Simulation summary

At the DFT-r2SCAN level, Ru4CoAl5 (P4/mmm, no. 123) shows a volume of 13 Å³/atom.
At the DFT-r2SCAN level, CaSnSeO6 (P312) shows a volume of 13 Å³/atom.
At the LAK level, cubic perovskite BaMoO3 (Pm-3m, no. 221) shows a volume of 14 Å³/atom.
At the DFT-PBEsol level, Cs2ZrI6 (Fm-3m, no. 225) shows a volume of 43 Å³/atom.
According to vdW-DF-cx, Sr2SI2 (R-3m) has a volume of 36 Å³/atom.
According to DFT-r2SCAN, CdHgSe2 (P3m1, no. 156) has a volume of 29 Å³/atom.
According to rev-vdW-DF2, TeS2 (P-3m1, no. 164) (-1.5% biaxial strain parallel to (0001)) has a volume of 24 Å³/atom.
According to DFT-PBEsol, Ca6MgCd3Al2 (I4mm, no. 107) has a volume of 27 Å³/atom.
According to DFT-HSE06, Ti3TaC2 (R-3m, no. 166) has a volume of 13 Å³/atom.
At the HSE06+D3(BJ) level, Ag2ZrCl6 (R-3, no. 148) (-1% biaxial strain parallel to (0001)) shows a volume of 24 Å³/atom.
According to TPSSh, Mn2OSe (I-42d, no. 122) (remark: not the ground state) has a volume of 19 Å³/atom.
According to DFT-PBEsol, GeSi5C2 (Pmm2, no. 25) has a volume of 15 Å³/atom.
According to optPBE-vdW, Hf2Ti3Mn (R-3m) has a volume of 18 Å³/atom.
According to PET-OMat-S (machine-learned potential), HgCdSSe (P63mc, no. 186) has a volume of 28 Å³/atom.
According to DFT-PBEsol, Mn2P (I4/mcm, no. 140) has a volume of 11 Å³/atom. In experiments on Mn2P (P-62m), the volume is 12.26 Å³/atom (diffraction).
According to DFT-PBEsol, Rh2PtInB (P4/mmm, no. 123) has a volume of 14 Å³/atom.
At the DFT-PBEsol level, rock-salt LaO (Fm-3m) (+3% biaxial strain in the (001) plane) shows a volume of 17 Å³/atom.
At the MACE-MPA-0 (machine-learned potential) level, Cs2TeN2 (R-3m) shows a volume of 34 Å³/atom.
At the HISS level, TaNbAu8 (Cmmm, no. 65) shows a volume of 17 Å³/atom.
According to optB88-vdW, Ti7TaC4 (R3m, no. 160) has a volume of 13 Å³/atom.
According to PBEsol+U, SrZnSi (P63/mmc, no. 194) has a volume of 23 Å³/atom.
At the HISS level, Hg4MgS5 (R-3m) shows a volume of 20 Å³/atom.
According to DFT-r2SCAN, Li4Sr3SnPbN6 (Cm, no. 8) has a volume of 15 Å³/atom.
At the DFT (LDA) level, NiSc (Pm-3m, no. 221) shows a volume of 15 Å³/atom. Experiment gives it a volume of 15.94 Å³/atom (diffraction).